HSE06 run on barium cadmium bismuth fluoride (BaCdBiF) (P4/nmm) finished: mean atomic volume = 27 Å³ per atom
Stillinger-Weber (force field) run on HgTe (P42/mnm) finished: mean atomic volume = 36 Å³ per atom; vs experiment: HgTe (F-43m): volume 33.50 Å³/atom (diffraction)
PET-OMat-S (machine-learned potential) run on GaIn2N3 (Imm2) finished: mean atomic volume = 15 Å³ per atom
PET-OMAD-S (machine-learned potential) run on Cd3BeSeTe3 (Cm) finished: mean atomic volume = 29 Å³ per atom
r²SCAN run on calcium lanthanum platinum silicide (CaLa3Pt2Si2) (Pm) finished: mean atomic volume = 26 Å³ per atom
r²SCAN run on Zr3Pd2Pt2As4 (Fmm2) finished: mean atomic volume = 21 Å³ per atom
PET-OMat-S (machine-learned potential) run on CuAl2AsSe2 (I-4m2) finished: mean atomic volume = 23 Å³ per atom
MACE-MPA-0 (machine-learned potential) run on ordered InBiSSe0.5Te1.5 (Imm2) finished: mean atomic volume = 29 Å³ per atom
r²SCAN run on Ca2Ge3O8 (C2/m) finished: mean atomic volume = 12 Å³ per atom
HSE06 run on barium oxide (BaO3) (Aea2) finished: mean atomic volume = 17 Å³ per atom
HSE06 run on AgBGeO4 (I-4) finished: mean atomic volume = 12 Å³ per atom
PBEsol run on barium gallium silicide (Ba3Ga2Si4) (C2/m) finished: mean atomic volume = 25 Å³ per atom